Computed values

Task: estimate the mTASK result for Cd4SSe3 (Pm, no. 6).
Answer: calculated widest gap near the Fermi level 2.354 eV and calculated gap between filled and empty levels 2.354 eV

Task: estimate the MS0 result for Ga_{In}^× in Ga2InAs3 (Pmm2, no. 25) (24-atom host supercell).
Answer: calculated widest gap near the Fermi level 0.265 eV and calculated gap between filled and empty levels 0.265 eV

Q: What does PBE0-1/3 give for B_{Ga} (next to 4 Sb) in Ga3InP2Sb2 (P-4m2, no. 115) (1 in every 12 substituted)?
A: The calculated widest gap near the Fermi level is 1.963 eV and the calculated gap between filled and empty levels is 1.963 eV.

Q: What does HSE12s give for Si_{O} (site 1 of 3) in Ta2O5 (Pmmn, no. 59) (doped with 10% silicon)?
A: The calculated widest gap near the Fermi level is 0.649 eV and the calculated gap between filled and empty levels is 0.000 eV.
Experiment gives undoped Ta2O5 (phase not stated) a band gap of 4.0 eV.

Task: estimate the LC-ωPBE result for V_{O}^× (4-fold site) in Pt2PdSrO6 (Cmmm, no. 65) (30-atom host supercell).
Answer: calculated widest gap near the Fermi level 4.788 eV and calculated gap between filled and empty levels 4.788 eV

Q: What does PBE0 give for O_{i}^× in SnSi11 (P31m, no. 157) (36-atom host supercell)?
A: The calculated widest gap near the Fermi level is 1.730 eV and the calculated gap between filled and empty levels is 1.730 eV.

Q: What does DD-r2SCANH give for ZnSiO3 (Pnma)?
A: The calculated widest gap near the Fermi level is 7.346 eV and the calculated gap between filled and empty levels is 7.346 eV.

Q: What does HSE give for Br_{Te} (next to 3 Sc) in CuScBaTe3 (P21/m, no. 11) (1 in every 18 substituted)?
A: The calculated widest gap near the Fermi level is 0.822 eV and the calculated gap between filled and empty levels is 0.000 eV.

Q: What does HSE give for Cd substituting for Mg in MgLa2GeO6 (R-3) (1 in 4)?
A: The calculated widest gap near the Fermi level is 5.896 eV and the calculated gap between filled and empty levels is 5.896 eV.

Task: estimate the MS-PBEl result for V_{Se}^× (site 5 of 5) in Zn5MgSSe5 (Cm, no. 8) (36-atom host supercell).
Answer: calculated widest gap near the Fermi level 1.990 eV and calculated gap between filled and empty levels 1.990 eV

Q: What does PBE0 give for Ta substituting for Cu in CuCNS (P63mc) (1 in 8) (remark: doubtful: the step to a band edge, which was taken from another method's bands, may not hold here)?
A: The calculated widest gap near the Fermi level is 0.844 eV and the calculated gap between filled and empty levels is 0.844 eV.
Experiment gives undoped CuCNS (P63mc) a band gap of 3.6 eV.

Q: What does DD-r2SCANH give for Zn_{Cd} in CdPt3O6 (Cmmm, no. 65) (1 in every 4 substituted)?
A: The calculated widest gap near the Fermi level is 0.996 eV and the calculated gap between filled and empty levels is 0.996 eV.

Q: What does GGA-PBEsol give for Co_{Pt} in BiAlPt2Zr2 (Fdd2, no. 43) (1 in every 8 substituted)?
A: The calculated widest gap near the Fermi level is 0.904 eV and the calculated gap between filled and empty levels is 0.000 eV.

Q: What does rVV10 give for Ti substituting for Cr in CrGaSe3 (Cc) (1 in 6)?
A: The calculated widest gap near the Fermi level is 0.292 eV and the calculated gap between filled and empty levels is 0.000 eV.

Task: estimate the HSE result for Hg substituting for Ga in Ga4SnSb2Te (I-42m) (1 in 16).
Answer: calculated widest gap near the Fermi level 0.431 eV and calculated gap between filled and empty levels 0.000 eV

Task: estimate the HSE result for SnGeSi2Se8 (C2, no. 5).
Answer: calculated widest gap near the Fermi level 2.630 eV and calculated gap between filled and empty levels 2.630 eV

Q: What does DD-r2SCANH give for Br_{Se} in Ag3RbSe2 (P-3m1, no. 164) (1 in every 12 substituted) (remark: doubtful)?
A: The calculated widest gap near the Fermi level is 1.500 eV.

Task: estimate the HSE result for a neutral C vacancy (site 1 of 4) in SnSi5C6 (Pmm2) (72-atom cell).
Answer: calculated widest gap near the Fermi level 1.061 eV and largest spin moment on one atom 0.026 μB

Q: What does HSE give for Ca_{Sn} in stannite SnZnCu2Se4 (1 in every 4 substituted) (remark: doubtful)?
A: The calculated widest gap near the Fermi level is 0.574 eV.
When undoped SnZnCu2Se4 (I-4) is measured, the band gap is 1.0 eV.

Task: estimate the r²SCAN result for Ca_{Mg} in chalcopyrite MgSiP2 (I-42d, no. 122) (1 in every 10 substituted).
Answer: calculated widest gap near the Fermi level 1.599 eV and calculated gap between filled and empty levels 1.599 eV
In experiments on undoped MgSiP2 (chalcopyrite, I-42d), the band gap is 2.34 eV (UV-vis-NIR transmittance).

Q: What does r2SCAN+D3(BJ) give for Ti_{Bi}^× in BiGaPd2Ti2 (I-42d, no. 122) (24-atom host supercell)?
A: The calculated widest gap near the Fermi level is 0.288 eV and the calculated gap between filled and empty levels is 0.000 eV.

Q: What does r²SCAN give for V_{Mn}^× in MnFr2Cl4 (I4/mmm, no. 139) (28-atom host supercell)?
A: The calculated widest gap near the Fermi level is 1.583 eV and the calculated gap between filled and empty levels is 0.334 eV.

Task: estimate the r2SCAN0 result for Rh_{Ge} in rutile GeO2 (P42/mnm, no. 136) (1 in every 16 substituted) (remark: doubtful).
Answer: calculated widest gap near the Fermi level 3.024 eV
Experimentally, undoped GeO2 (rutile, P42/mnm) has a band gap of 4.68 eV.

Q: What does r2SCAN0 give for chalcopyrite InCuS2 (I-42d, no. 122)?
A: The calculated widest gap near the Fermi level is 2.260 eV and the calculated gap between filled and empty levels is 2.260 eV.
In the lab, it shows a band gap of 1.55 eV (chalcopyrite).